Simulation summary

Ga₅Ba₃ in No. 194 by r2SCAN meta-GGA -> volume per atom 27.7 A^3/atom
Al₂NbTi₅ in No. 139 by r2SCAN meta-GGA -> volume per atom 16.9 A^3/atom
V₂Cu₂BaO₈ in No. 122 by r2SCAN+U -> volume per atom 12.8 A^3/atom; vs expt.: volume = 12.72 Å³/atom (diffraction)
Ru₂Sr₂CP₂ in No. 12 by r2SCAN meta-GGA -> volume per atom 19.0 A^3/atom
K₂MgC₂O₆ in No. 166 by r2SCAN meta-GGA -> volume per atom 12.0 A^3/atom
La2ZrCo in Pnma by r2SCAN meta-GGA -> volume per atom 26.3 A^3/atom
UTl₃Sb₂Se₆ in No. 12 by r2SCAN+rVV10 -> volume per atom 29.0 A^3/atom
Hg₂MgF₆ in No. 136 by r2SCAN meta-GGA -> volume per atom 14.5 A^3/atom
RhBiF₆ in No. 148 by r2SCAN meta-GGA -> volume per atom 14.7 A^3/atom
Hf3FeRu2 in P4/mmm by r2SCAN meta-GGA -> volume per atom 16.4 A^3/atom
Mn₅As₃O₁₂Cl in No. 176 by r2SCAN+U -> volume per atom 12.6 A^3/atom; vs expt.: volume = 12.53 Å³/atom (296 K, diffraction)
NiCoTa₄ in No. 97 by r2SCAN meta-GGA -> volume per atom 15.4 A^3/atom